Computed values

With DD-PBE0, we obtain for SnFBr [C2/m] (at 4 GPa) a calculated band gap Eg of 2.95 eV.
Calculations on orthorhombic titanium indium boride (Ti3InB4) [Pmmm, no. 47] with HSE06 hybrid DFT yield a calculated band gap Eg of 0.00 eV.
Calculations on rhombohedral strontium hafnium oxide [R-3, no. 148] with HSE06 hybrid DFT yield a calculated band gap Eg of 6.18 eV. Experimentally, SrHfO3 (cubic perovskite, Pm-3m) has a band gap of 6.1 eV.
With r2SCAN+rVV10, we obtain for tetragonal Nb4Ir4Ga2BiSb [I-4, no. 82] a calculated band gap Eg of 0.62 eV.
Calculations on monoclinic ordered Sn0.25Ge0.75S [Pm, no. 6] with HSE06 hybrid DFT yield a calculated band gap Eg of 1.51 eV. In the lab, Sn0.25Ge0.75S (Pnma) shows a band gap of 1.4 eV (nanostructure, diffuse reflectance).
With HSE06 hybrid DFT, we obtain for Sc2In2GaN5 [R-3m] a calculated band gap Eg of 2.81 eV.
Calculations on monoclinic ordered Ag2Si0.5Ge0.5Se3 [Cm, no. 8] with HSE06 hybrid DFT yield a calculated band gap Eg of 0.22 eV.
With HSE06 hybrid DFT, we obtain for tetragonal Ti-Ta-In compound Ti3TaIn2 [P4/mmm, no. 123] (2.5 GPa) a calculated band gap Eg of 0.00 eV.